Calculated properties

formula & space group & case & theory & remark & result & measured \\
\hline
Sc4C3 & I-43d & temperature: 900, carriers: holes, doping: 19 & r2SCAN meta-GGA & - & mobility of holes at 900 K by AMSET along the second-best axis 78 cm²/(V s); share of polar phonons in the pure crystal's scattering of holes at 900 K 98 %; rate at which polar phonons scatter holes in the pure crystal at 900 K 85.4 per ps; mobility with 10¹⁹ holes per cm³ at 900 K by AMSET 74 cm²/(V s); conductivity with 10¹⁹ holes per cm³ at 900 K by AMSET 118 S/cm; peak power factor with holes at 900 K by AMSET along the best axis 29.1 μW/(cm K²) & - \\
Al8CoSr2 & P4/mmm & - & r2SCAN, from the Fermi surface & - & mean plasma frequency 4.05 eV & - \\
In3Pd2Na & P6/mmm & - & r2SCAN+rVV10 & - & density 7.21 g/cm³; cohesive energy 3.34 eV/atom; states at Fermi level 0.343 per eV per atom & - \\
Al3Ni4Ge & R3 & - & r2SCAN meta-GGA & - & energy of formation -0.54 eV per atom & - \\
1T-tin diselenide & - & - & r2SCAN+rVV10 & - & lattice thermal conductivity along a at 300 K by the Boltzmann equation in r2SCAN 9.68 W/(m K); lattice thermal conductivity along b at 300 K by the Boltzmann equation in r2SCAN 9.68 W/(m K); lattice thermal conductivity along c at 300 K by the Boltzmann equation in r2SCAN 1.49 W/(m K); free path beyond which half of the heat is carried at 300 K by the Boltzmann equation in r2SCAN 31.6 nm; mean lattice thermal conductivity with one isotope of each element at 300 K by the Boltzmann equation in r2SCAN 7.09 W/(m K); share of the heat-carrying phonons' scattering that is by four-phonon collisions at 300 K by the Boltzmann equation in r2SCAN 5.0 % & thermal conductivity 6.9 W/(m K) (single crystal, in the basal plane, 300 K, laser flash), thermal conductivity 0.9 W/(m K) (single crystal, along c, 300 K, laser flash) \\
Ta15Rb2O32 & R-3 & - & r2SCAN meta-GGA & - & volume 13.0 Å³ per atom & - \\
LiSi2P3 & Cmc21 & donors: 10, acceptors: 10, bias: 0.3 & Kwant, on bands from HSE06 with spin-orbit coupling & or more, for an indirect gap, without phonons & tunnelling resistance at zero bias 5 log₁₀ of Ω cm² & - \\
perovskite KZnF3 & Pm-3m & - & r2SCAN meta-GGA & - & bulk modulus 85 GPa & bulk modulus 80 GPa (adiabatic) \\
K2Sb4S7 & C2/c & - & HSE06 hybrid DFT & - & theoretical least direct gap 2.31 eV & - \\
Fe7Ge & I4/mmm & (114)-oriented surface & r2SCAN meta-GGA & - & work function 4.74 eV & - \\
LiSn2Te3 & P-3m1 & (01-12) surface & r2SCAN+rVV10 & - & surface energy 0.35 J/m² & - \\
Rb3PdO2 & P41212 & - & HSE06 hybrid DFT & - & theoretical band gap 1.68 eV & - \\
Ta3Si2 & P4/mbm & - & r2SCAN meta-GGA & - & density 12.74 g/cm³; energy above competing phases 44 meV/atom; cohesive energy 7.25 eV/atom; states at Fermi level 0.57 per eV per atom & - \\
Ta5Se2 & I4/mmm & - & Eliashberg theory (on r2SCAN's linear response, with PBEsol's spin-orbit correction) & - & coherence length without defects in r2SCAN, with any correction for spin-orbit coupling 58 nm; product of λ and the phonons' mean square energy in r2SCAN, with any correction for spin-orbit coupling 154 meV²; logarithmic mean energy of the phonons that couple in r2SCAN, with any correction for spin-orbit coupling 11.9 meV & - \\
MgAl2SiN4 & I-42m & - & r2SCAN meta-GGA & - & bulk modulus 202 GPa & - \\
SnAl4Sb2Te & I-42m & temperature: 300 & DFT (PBEsol) & - & lattice thermal conductivity in its best direction at 300 K by the Boltzmann equation in PBEsol 20.63 W/(m K); mean lattice thermal conductivity with one isotope of each element at 300 K by the Boltzmann equation in PBEsol 20.41 W/(m K); share of the heat-carrying phonons' scattering that is by four-phonon collisions at 300 K by the Boltzmann equation in PBEsol 15.2 %; free path beyond which half of the heat is carried at 300 K by the Boltzmann equation in PBEsol 320.1 nm; lattice thermal conductivity along a at 300 K by the Boltzmann equation in PBEsol 20.63 W/(m K); lattice thermal conductivity along b at 300 K by the Boltzmann equation in PBEsol 20.63 W/(m K) & - \\
HfLi2N2 & P-3m1 & - & Boltzmann equation in r2SCAN & - & share of the lattice thermal conductivity that is tunnelling between modes at 300 K by the Boltzmann equation in r2SCAN 2.39 %; ratio of the best direction's lattice thermal conductivity to the worst's at 300 K by the Boltzmann equation in r2SCAN 2.39; lattice thermal conductivity in its worst direction at 300 K by the Boltzmann equation in r2SCAN 6.81 W/(m K); mean width of the phonons, as a share of their frequency, in r2SCAN at 300 K 1.9 %; mean lattice thermal conductivity in r2SCAN at 300 K 13.11 W/(m K) & - \\
MgB4 & Pnma & temperature: 900, bands: hse06, carriers: electrons, doping: 19 & perturbation theory (r2SCAN) & - & electronic permittivity, as AMSET was given it 10.5 & - \\
AuMg2 & I4/mcm & (110)-oriented surface & r2SCAN meta-GGA & - & surface energy 0.93 J/m² & - \\
Lu4Ba3O9 & R3 & - & a photodiode's simulation (drift-diffusion, with HSE06's gap and AMSET on r2SCAN's bands) & - & bandwidth-efficiency product 0.00 GHz; quantum efficiency at 355 nm 0.00 % & - \\
AlNiTeO6 & Pc & - & r2SCAN+U & - & lowest optical vibration at Γ 139 cm⁻¹ & - \\
D03 GaFe3 & - & - & r2SCAN, from the optical spectrum & - & plasma energy of the free electrons 6.48 eV & - \\
CsAs2Te4 & P1 & - & HSE06 hybrid DFT & - & theoretical least direct gap 1.42 eV; theoretical band gap with spin-orbit coupling 1.03 eV & - \\
SmCrO4 (samarium chromate(V)) & I41/amd & - & r2SCAN meta-GGA & - & shear modulus 46 GPa; Young's modulus 123 GPa & - \\
GaCoMnV & F-43m & - & r2SCAN, with independent particles & - & film's extinction coefficient k at 365 nm 3.32; film's refractive index n at 365 nm 3.13 & - \\
InSbSe & P21/m & - & r2SCAN+rVV10 & - & net moment 0.00 μB per atom & - \\
MgCu2GeTe4 & I-42m & temperature: 600, carriers: holes, doping: 19 & r2SCAN meta-GGA & - & mobility of holes at 600 K by AMSET along the second-best axis 116 cm²/(V s); share of polar phonons in the pure crystal's scattering of holes at 600 K 85 %; rate at which polar phonons scatter holes in the pure crystal at 600 K 23.1 per ps; mobility with 10¹⁹ holes per cm³ at 600 K by AMSET 86 cm²/(V s); conductivity with 10¹⁹ holes per cm³ at 600 K by AMSET 171 S/cm; peak power factor with holes at 600 K by AMSET along the best axis 31.0 μW/(cm K²) & - \\
C1b CoMnSb & - & - & r2SCAN meta-GGA & - & volume 16.7 Å³ per atom & - \\
LaYIn6 & P4/mmm & (113) surface & r2SCAN meta-GGA & - & work function 3.67 eV & - \\
ZnLa3O & Cmcm & spin-orbit: if heavy & r2SCAN with the coupling to phonons & - & Sommerfeld coefficient γ in r2SCAN, with any correction for spin-orbit coupling 13.89 mJ/(mol K²) & - \\
Li2HfO3 (lithium hafnate) & Cmmm & temperature: 300 & Boltzmann equation in PET-MAD, on a structure that the potential relaxed and DFT didn't & - & mean lattice thermal conductivity at 300 K by the Boltzmann equation in a learned potential 11.87 W/(m K); lattice thermal conductivity in its best direction at 300 K by the Boltzmann equation in a learned potential 15.62 W/(m K); lattice thermal conductivity in its worst direction at 300 K by the Boltzmann equation in a learned potential 5.05 W/(m K); ratio of the best direction's lattice thermal conductivity to the worst's at 300 K by the Boltzmann equation in a learned potential 3.10; mean lattice thermal conductivity with one isotope of each element at 300 K by the Boltzmann equation in a learned potential 11.95 W/(m K); mean width of the phonons, as a share of their frequency, at 300 K by the Boltzmann equation in a learned potential 4.65 % & - \\
CdLaSbO & P4/nmm & - & r2SCAN meta-GGA & - & energy of formation -1.93 eV per atom & - \\